Computed values

PBEsol run on tetragonal TiW3Si8 (space group P4/mmm, No. 123) finished: volume = 13.5 Å³/atom
PET-OMat-S (machine-learned potential) run on HgZn4SSe4 (space group R3m) finished: elastic constant C44 = 21.81 GPa, Poisson's ratio (Hill average) = 0.305, longitudinal speed of sound in a polycrystal = 3.930 km/s, transverse speed of sound in a polycrystal = 2.081 km/s, elastic Debye temperature = 239.3 K
HSE12 run on triclinic AlTlZnSeTe3 (space group P1, No. 1) finished: volume = 31.2 Å³/atom
r²SCAN run on monoclinic Bi2RbCsS4 (space group C2, No. 5) finished: computed band gap = 2.13 eV
LDA run on cubic BTO (space group Pm-3m, No. 221) finished: volume = 12.2 Å³/atom; vs observed: volume = 12.87 Å³/atom (diffraction)
MN15 run on tetragonal In6PAs3Sb2 (space group P-4m2, No. 115) finished: computed band gap = 0.60 eV
r²SCAN run on tetragonal MoCs2F5 (space group P4/mmm, No. 123), +1.5% biaxial strain parallel to (001) (remark: not the ground state) finished: lowest optical phonon at the zone centre (negative if imaginary) = 42.12 cm⁻¹
PET-MAD-S 1.6 (machine-learned potential) run on Ta2MoGa (space group P4/mmm) finished: shear modulus (Hill average) = 64.89 GPa, Young's modulus (Hill average) = 172.2 GPa, elastic constant C11 = 226.4 GPa, elastic constant C12 = 125.5 GPa, elastic constant C13 = 126.8 GPa, elastic constant C33 = 291.9 GPa
vdW-DF2 run on Sc2PdAg (space group Fm-3m) finished: computed band gap = 0.00 eV
HSE06 run on tetragonal CuNi3 (space group P4/mmm, No. 123) finished: density of states within about 0.2 eV of the Fermi level = 0.432 states/eV per atom, spin polarisation near the Fermi level = -47.71 %, largest spin moment on one atom = 0.998 μB
PBEsol run on ZnSnF6 (space group R-3), -1.5% biaxial strain in the (0001) plane finished: static permittivity = 6.4
LDA run on monoclinic Y2In3SbTe6 (space group Cm, No. 8) (remark: doubtful: it includes the strain energy of another functional's geometry) finished: energy of formation = -0.67 eV/atom